DFT results

When ZrAl4C4 [P-3m1] is calculated with HSE06 hybrid DFT, the computed VBM–CBM gap is 0.36 eV. When CsTlBr$_4$ (cesium thallium bromide) [P2$_1$/c] is calculated with G0W0 with spin-orbit coupling, the computed VBM–CBM gap is 3.77 eV. When Cu$_3$VTe$_4$ (copper vanadium telluride) [P3m1] is calculated with r2SCAN+rVV10, the computed VBM–CBM gap is 0.00 eV. We ran DD-RSH-CAM with spin-orbit coupling on LuCuO2 [P63/mmc] and found that its computed VBM–CBM gap is 4.81 eV. When Sn$_2$Ta$_2$O$_7$ (tin tantalum oxide) [I$\bar{4}$2d] is calculated with HSE06 hybrid DFT, the computed VBM–CBM gap is 2.20 eV. When Re$_2$OsGeAs$_6$ [I4/mmm] is calculated with HSE06 hybrid DFT, the computed VBM–CBM gap is 0.00 eV. When NdTaO$_4$ (neodymium tantalum oxide) [P2$_1$/c] is calculated with HSE06 hybrid DFT (remark: 4f levels left out), the computed VBM–CBM gap is 5.21 eV. When MnRuRh$_2$GaSi [P3m1] is calculated with r2SCAN meta-GGA, the computed VBM–CBM gap is 0.00 eV. We ran DFT-LDA on Ir2Nb9N8 [R3m] and found that its computed VBM–CBM gap is 0.00 eV. We ran HSE06 hybrid DFT on CsIn$_2$Te$_4$ (cesium indium telluride) [I422] and found that its computed VBM–CBM gap is 0.00 eV. We ran HSE06 hybrid DFT on La$_2$UO$_6$ (lanthanum uranium oxide) [Fddd] and found that its computed VBM–CBM gap is 3.31 eV. We ran HSE06 hybrid DFT on Ba6CaZr(BO3)6 [R-3] and found that its computed VBM–CBM gap is 5.97 eV. We ran HSE06 hybrid DFT on Cd$_2$ZnBeTe$_4$ (cadmium zinc beryllium telluride) [I$\bar{4}$] and found that its computed VBM–CBM gap is 2.24 eV. We ran HSE06+D3 on YAlTeS2 [P-3m1] and found that its computed VBM–CBM gap is 2.56 eV. We ran r2SCAN+rVV10 on rucklidgeite (PbBi$_2$Te$_4$) [R$\bar{3}$m] and found that its computed VBM–CBM gap is 0.78 eV. Experimentally, it has a band gap of 0.23 eV (an indirect gap, at 17 K, by angle-resolved photoemission, on a single crystal). When Li4GaAl3Te4Se4 [P1] (start: r²SCAN) is calculated with GW (G₀W₀@r2SCAN), the computed VBM–CBM gap is 3.63 eV.